Calculated properties

We ran PBEsol on InGaAl4N6 in Cm (+0.8% biaxial strain in the (100) plane) and found that its strain energy is 1.461 meV per atom and its half-trace of the in-plane stress tensor (compression negative) is 2.664 GPa.
When zirconia (ZrO2) in Pca21 (-0.5% biaxial strain in the (001) plane) is calculated with LDA, the V/N is 11 Å³/atom. Experimentally, unstrained ZrO2 (Pca21) has a volume of 11.28 Å³/atom (diffraction).
We ran LDA on SnGeO4 in P-3m1 (-1% biaxial strain in the (0001) plane) and found that its strain energy is 3.224 meV per atom and its half-trace of the in-plane stress tensor (compression negative) is -4.274 GPa.
When AlBP2 in P3m1 is calculated with PET-OMat-S (machine-learned potential), the V/N is 16 Å³/atom.